Calculated properties

## BaCu3Al2 in Cmmm
DFT (r2SCAN) results
ρ: 5.72 g/cm^3
signed distance to the hull of all other phases (positive above): 131 meV atom⁻¹
cohesive energy Ec: 3.61 eV/atom
DOS at the Fermi level: 0.45 per eV per atom

## orthorhombic calcium gallate in #33
DFT (r2SCAN) results
bulk modulus B0: 88 GPa

## monoclinic ThCu2Rb2S4(001) surface in #12
DFT (r2SCAN) results
valence band maximum below the vacuum level: 1.61 eV

## rhombohedral NiMgO2 in #166
r2SCAN+U results
modulus of rigidity: 121 GPa
tensile modulus: 300 GPa

## Sc3IrMo4O16 in Immm
r2SCAN+U results
V/N: 11.4 Å^3/atom

## TaO(PO4) in Pnma
DFT (r2SCAN) results
V/N: 12.7 Å^3/atom
observed: TaO(PO4) (P21/c): volume 14.08 Å³/atom (diffraction)

## Ho2GeO5 in P21/c
DFT (r2SCAN) results
ρ: 7.57 g/cm^3
signed distance to the hull of all other phases (positive above): 1 meV atom⁻¹

## tetragonal CuPt4W2(001) surface in #139
DFT (r2SCAN) results
surface energy σ: 1.71 J/m2

## tetragonal Be3Au4Ir2 in #139
DFT (r2SCAN) results
V/N: 13.5 Å^3/atom

## Fr2O in Pnma
r2SCAN+rVV10 results
formation energy per atom: -1.09 eV/atom

## CaLa2S4 in I-42d, (100) surface
DFT (r2SCAN) results
surface energy σ: 0.68 J/m2

## orthorhombic Co2MnB(201) surface in #62
DFT (r2SCAN) results
surface energy σ: 2.65 J/m2

## monoclinic VTiSe4 in #10
r2SCAN+rVV10 results
ρ: 5.42 g/cm^3
signed distance to the hull of all other phases (positive above): 11 meV atom⁻¹
cohesive energy Ec: 4.51 eV/atom
DOS at the Fermi level: 0.29 per eV per atom

## cubic Be7Co4Hf3Si in #225
DFT (r2SCAN) results
formation energy per atom: -0.35 eV/atom

## trigonal Bi2Ba2O5 in #152
r2SCAN+U results
V/N: 18.6 Å^3/atom

## trigonal Cu2SrSiS4 in #152
DFT (r2SCAN) results
net magnetic moment μ: 0.00 μ_B/atom

## tetragonal BeZnSiO4(211) surface in #82
DFT (r2SCAN) results
remark: may be polar
surface energy σ: 1.62 J/m2

## trigonal Zn2NaKP2 in #164
r2SCAN+rVV10 results
V/N: 21.6 Å^3/atom

## Pd6Ge2Te in P-62m, (0001) surface
DFT (r2SCAN) results
remark: on the Pd3Te2 side of (0001), next to Pd
adsorption energy ΔE_ads of H2 dissociated into neighboring fragments, calculated with r2SCAN: -0.41 eV
ETS for H2 dissociation in r2SCAN: -0.07 eV

## trigonal V16GaMg30CuO72 in #143
DFT (r2SCAN) results
net magnetic moment μ: 0.00 μ_B/atom

## Ti4AlPbC2 in P63/mmc, face: (0 0 1)
a learned potential, on slabs that it relaxed and DFT didn't results
area-weighted surface energy of the Wulff shape (MLIP-relaxed slabs, no DFT relaxation): 1.92 J/m2
area fraction of the dominant facet family in the Wulff shape (MLIP-relaxed slabs, no DFT relaxation): 32 %
Wulff shape flatness (MLIP-relaxed slabs, no DFT relaxation): 1.17
equilibrium crystal shape (ECS) elongation from MLFF-relaxed slabs without DFT relaxation: 1
sphericity of the equilibrium crystal shape from slabs relaxed with a machine-learning potential rather than DFT: 0.92
relative area of the {001} form in the equilibrium morphology (slabs optimised with a machine-learning force field, not by DFT): 28 %

## trigonal Sc8B8N3Cl in #156
DFT (r2SCAN) results
ρ: 3.89 g/cm^3
signed distance to the hull of all other phases (positive above): 37 meV atom⁻¹
cohesive energy Ec: 6.21 eV/atom
DOS at the Fermi level: 0.32 per eV per atom

## rhombohedral gadolinia in #166
DFT (r2SCAN) results
V/N: 14.2 Å^3/atom
observed: Gd2O3 (Ia-3): volume 15.80 Å³/atom (293 K, diffraction)

## trigonal Ag2Ca4NaTe6 in #164
DFT (r2SCAN) results
V/N: 30.9 Å^3/atom